metamunirite (NaVO3): calculated and measured properties

Volume: calculated: r2SCAN 13.7 Å³/atom; r2SCAN+rVV10 13.27 Å³/atom; r2SCAN+U 14.38 Å³/atom | lab: 13.85 Å³/atom (diffraction)
Density: calculated: r2SCAN+rVV10 3.05 g/cm³; r2SCAN+U 2.82 g/cm³; r2SCAN 2.96 g/cm³ | lab: 2.92 g/cm³ (β, metamunirite, calculated from unit cell, X-ray); 2.877 g/cm³ (β, metamunirite, synthetic, specific gravity)